CaZn2GaAl (space group Imm2) | LDA | cell volume per atom: 17.8 Å3/atom
Ga5AlN6 (space group Pmm2) | r2SCAN | theoretical electronic band gap: 2.49 eV
Sr3Sc2Cu2O5Se2 (space group I4/mmm) | PBEsol | frequency of the lowest Γ-point optical mode (negative values denote imaginary frequencies): -27.49 1/cm | orientationally averaged electronic relative permittivity εr,∞: 6.138 | orientationally averaged refractive index in the long-wavelength limit: 2.478 | linear birefringence (e-ray index minus o-ray index): -0.161
SrCa2SSe2 (space group Immm) | PBEsol | orientationally averaged electronic relative permittivity εr,∞: 5.510 | orientationally averaged refractive index in the long-wavelength limit: 2.347
rutile GeO2 (space group P42/mnm), -2.25% biaxial strain parallel to (110) | LDA | elastic strain energy: 22.25 meV/atom | mean biaxial stress (tension positive): -17.45 GPa
AgCl (space group P63mc) | LDA | cell volume per atom: 24.6 Å3/atom; vs lab value: AgCl (Fm-3m): volume = 21.33 Å³/atom (diffraction)
ordered Mg0.4Zn0.6Te (space group I-4m2) | PBEsol | cell volume per atom: 30.0 Å3/atom
La2TaVO8 (space group I-4m2) | EV93 (remark: doubtful) | mh* (harmonic average over directions): 5.024 m₀